Calculated properties

Compound  Space group  System  expt.  Method  Remark  Result
monoclinic ordered Ca0.5Ba0.5Hf0.5Zr0.5O3  Pm  -  -  HSE06@PBE  -  calculated smallest valence-to-conduction band gap at the same k-point 5.541 eV
W2Mo3  R-3m  at 10 GPa  -  PBEsol  -  average volume per atom 15.3 Å^3/atom
rutile WO2  P42/mnm  -  -  r2SCAN  -  near-Fermi-level density of states (DOS, window half-width ≈ 0.2 eV) 0.296 states/eV per atom
rhombohedral ScGa3O6  R-3  R-3 order with 50% unlike pairs  -  GFN1-xTB (tight binding)  -  configurational energy (R3 ordering taken as zero) 15.96 meV per atom
hexagonal Ag3Cu3Ni2  P-6m2  -  -  PBEsol  -  near-Fermi-level density of states (DOS, window half-width ≈ 0.2 eV) 0.516 states/eV per atom
monoclinic ScInSi2O7  C2  -  -  PBEsol  doubtful: it includes the strain energy of another functional's geometry  formation energy -2.76 eV/atom
orthorhombic VWO4  Pmma  no spin  -  PBE  -  lattice parameter a 5.891 Å; unit-cell edge length b 3.993 Å; lattice parameter c 8.639 Å; ρ 4.883 g/cm3; mean distance to the closest neighbouring atom 1.868 Å
cubic BiHfSrKO6  F-43m  +2.25% biaxial strain in the (001) plane, other dimensions held  -  r2SCAN  doubtful  m_e* 0.35 m₀
trigonal cadmium metaarsenate  P-31m  -  volume 10.91 Å³/atom (293 K, diffraction)  PBEsol  -  average volume per atom 11.2 Å^3/atom
C14 Laves phase Fe2Nb  P63/mmc  no spin  Fe2Nb (C14, P63/mmc): a = 4.835, c = 7.88 Å  PBE  -  lattice parameter a 4.763 Å; lattice parameter c 7.773 Å; ρ 8.900 g/cm3; mean distance to the closest neighbouring atom 2.487 Å
rhombohedral In5Sb4Bi  R3m  on the lattice of Ga5Sb4Bi  -  PBE0  -  calculated E_g 1.19 eV
orthorhombic Al3Mn4Sc2C3  Cmcm  -  -  PBE  -  formation energy -0.42 eV/atom
orthorhombic ordered SrZr0.5Ti0.5O3  Amm2  -  -  PBEsol  -  average volume per atom 13.1 Å^3/atom
hexagonal Sn3La5  P63/mcm  -  -  PET-MAD-S 1.6 (machine-learned potential)  -  formation energy -0.82 eV/atom
HfSSe  -  atomically thin sheet  -  HSE03  -  ionisation energy 7.08 eV
trigonal selenium  P3121  -3% biaxial strain in the (0001) plane  unstrained Se (trigonal, P3121): highest zone-centre phonon 237 cm⁻¹ (A1 Raman)  r2SCAN+rVV10  without LO-TO splitting  highest Γ-point phonon frequency 220 1/cm
rhombohedral TiSc2BaO6  R32  -  -  PBE+U+D3(BJ)-ATM  doubtful  directionally averaged hole effective mass (harmonic mean) 1.526 m₀
orthorhombic ordered GaTe0.5S0.5  Fmmm  -  -  r2SCAN  -  lattice parameter a 6.452 Å; unit-cell edge length b 11.08 Å; lattice parameter c 11.43 Å; ρ 4.862 g/cm3; mean distance to the closest neighbouring atom 2.616 Å; shortest center-to-vertex distance in the S coordination polyhedron 2.299 Å
orthorhombic Zr2PbSnO6  Pmm2  +1.5% uniaxial strain along [010]  -  PBE  -  average volume per atom 15.0 Å^3/atom
trigonal ordered Ga0.75Al0.25Te0.125Se0.875  P3m1  -  -  PBEsol+D3(BJ)  -  directionally averaged hole effective mass (harmonic mean) 0.265 m₀
YMn2Ge2C  P4/mmm  spins alternating (110) planes  -  RPBE  -  near-Fermi-level density of states (DOS, window half-width ≈ 0.4 eV) 0.661 states/eV per atom; largest local magnetic moment (spin contribution) 1.233 μB
ZrSSe  -  atomically thin sheet  -  LDA  -  mean distance to the closest neighbouring atom 2.566 Å; thickness between the outermost atoms 3.005 Å; lattice parameter a 3.649 Å; mean bond length between the Zr site and its 6 nearest neighbours 2.590 Å
tetragonal ordered PbHf0.5Zr0.5O3  P4/mmm  -  -  PBE  doubtful  m_e* 0.27 m₀
monoclinic ordered PdGe0.5Si0.5  P21  +0.8% biaxial strain in the (001) plane  -  rev-vdW-DF2  -  near-Fermi-level density of states (DOS, window half-width ≈ 0.2 eV) 0.298 states/eV per atom
tetragonal VBi2AsO8  I-4  -  -  HSEsol  -  calculated E_g 3.64 eV
HfZr5N6  C2/m  -  -  r2SCAN  -  near-Fermi-level density of states (DOS, window half-width ≈ 0.4 eV) 0.319 states/eV per atom
tetragonal ordered SrTi0.5Hf0.5O3  P4/mmm  -  -  PBEsol  doubtful  directionally averaged hole effective mass (harmonic mean) 1.305 m₀
ZrVSi  P4/nmm  +3% shear strain between [001] and [100]  -  PBEsol  -  near-Fermi-level density of states (DOS, window half-width ≈ 0.2 eV) 0.501 states/eV per atom
orthorhombic PbSiC2  Pmm2  at 1 GPa  -  rev-vdW-DF2  -  maximum first-shell C–neighbour separation r_max 1.506 Å; change in cell volume -1.921 %
VMn3O8  R-3m  +2.25% uniaxial strain along [11-20], other dimensions held  -  PBE+D3(BJ)  -  near-Fermi-level density of states (DOS, window half-width ≈ 0.4 eV) 0.295 states/eV per atom; largest local magnetic moment (spin contribution) 2.915 μB; strain energy E_s 4.922 meV per atom; tension-positive uniaxial stress 6.816 GPa
rhombohedral ordered YSc0.5Al0.5N2  R3m  -  -  PBEsol  -  ρ 5.286 g/cm3; mean distance to the closest neighbouring atom 2.268 Å; lattice parameter a 3.249 Å; lattice parameter c 31.52 Å; mean bond length between the Al site and its 6 nearest neighbours 2.180 Å
K2TaNbO6  Fm-3m  -  -  PBE  -  ρ 5.696 g/cm3; mean distance to the closest neighbouring atom 2.180 Å; lattice parameter a 8.054 Å; mean bond length between the K site and its 3 nearest neighbours 2.848 Å